According to r²SCAN+rVV10, ordered ScTe$_{0.5}$Se$_{0.5}$ (#160) has a volume of 22.4 Å³/atom.

At the r²SCANh level, B8 Ca23 O24 Pt1 Sb8 (#187) shows a volume of 18.1 Å³/atom.

At the DFT-r2SCAN level, Ac1 Gd1 O6 U1 (#11) shows a volume of 14.4 Å³/atom.

In experiments on HfPt3 (P63/mmc), the volume is 15.83 Å³/atom (diffraction). According to DFT-r2SCAN, L12 HfPt$_{3}$ (#221) has a volume of 16.0 Å³/atom.